[PBEsol] Ca2Pd3Ga in R-3m (remark: without LO-TO splitting): highest-frequency Γ mode without LO–TO splitting = 247 cm-1
[r2SCAN] Sr2Mg2Au2Si3Ge in C2 (remark: without LO-TO splitting): highest-frequency Γ mode without LO–TO splitting = 401 cm-1
[HSE12s+SOC] SrCu2Te2 in I4/mmm, +2.4% uniaxial strain along [100], other dimensions held (remark: without LO-TO splitting): highest-frequency Γ mode without LO–TO splitting = 133 cm-1
[PBEsol] monoclinic ScNa2SbS4 in P2/m (remark: without LO-TO splitting): highest-frequency Γ mode without LO–TO splitting = 297 cm-1
[PET-OMAD-S (machine-learned potential)] Ag2InBSe4 in I-4 (remark: without LO-TO splitting): highest-frequency Γ mode without LO–TO splitting = 531 cm-1
[AM05] orthorhombic CsNa2P (cesium sodium phosphide) in Pmmn (remark: without LO-TO splitting): highest-frequency Γ mode without LO–TO splitting = 222 cm-1
[PBEsol] Mg2TiO4 in Pbam (remark: without LO-TO splitting): highest-frequency Γ mode without LO–TO splitting = 711 cm-1; vs lab value: Mg2TiO4 (alloy, Fd-3m): highest zone-centre phonon 728 cm⁻¹ (Raman spectroscopy)
[MACE-MPA-0 (machine-learned potential)] rhombohedral Al3Ga4PAs6 in R3m (remark: without LO-TO splitting): highest-frequency Γ mode without LO–TO splitting = 377 cm-1